Simulation summary

CrS₄Sc₂ [C2/m]; HSE (remark: doubtful); computed energy band gap: 1.4 eV
BScSe₃ [R3̄c]; PET-MAD-S 1.6 (machine-learned potential); bulk modulus B: 63 GPa
InPd₂ [Fd3̄m], same cell size and shape as Ni₂In; optB88-vdW; density of states within about 0.2 eV of the Fermi energy: 0.588 states/eV per atom
BGaInP₃ [P3m1], uniaxially strained by -3% along [0001], zero transverse strain; r2SCAN+D3(BJ); strain-induced change in total energy: 13.14 meV/atom; σ (uniaxial, tension positive): -7.431 GPa
AsB₅N₂PSb [Cm]; GFN1-xTB (tight binding); mean atomic volume: 10 Å³/atom
ordered ZnS₀.₄Te₀.₆ [R3m]; r2SCAN+D3(BJ); effective mass of electrons: 0.17 m₀
Li2InGaO4 [I-4]; DD-r2SCANH; computed energy band gap: 5.4 eV
In2Ga2PSb3 [Cm], at 3 GPa; HSE; computed energy band gap: 0.9 eV
D022 MoNi₃; GGA-PBEsol; mean atomic volume: 11 Å³/atom [experimental value: MoNi3 (Pmmn): volume = 11.90 Å³/atom (diffraction)]
BrHIK [Pm]; rSCAN (remark: doubtful: it includes the strain energy of another functional's geometry); formation energy per atom: -1.1 eV atom⁻¹
Br₄Cl₂CsRb₅ [C2/m]; DFT-LDA; computed energy band gap: 3.9 eV
Cu₂NaSe₂Tl [P3̄m1]; r²SCAN; computed min. direct gap: 0.488 eV